rock-salt TiC / revPBE+D3 / elastic constant C33 591 GPa / elastic constant C44 177 GPa / elastic constant C66 177 GPa; vs experimental value: C44 175 GPa
lillianite (Pb₃Bi₂S₆) / rev-vdW-DF2 / elastic constant C33 91.1 GPa / elastic constant C44 3.4 GPa / elastic constant C66 38.9 GPa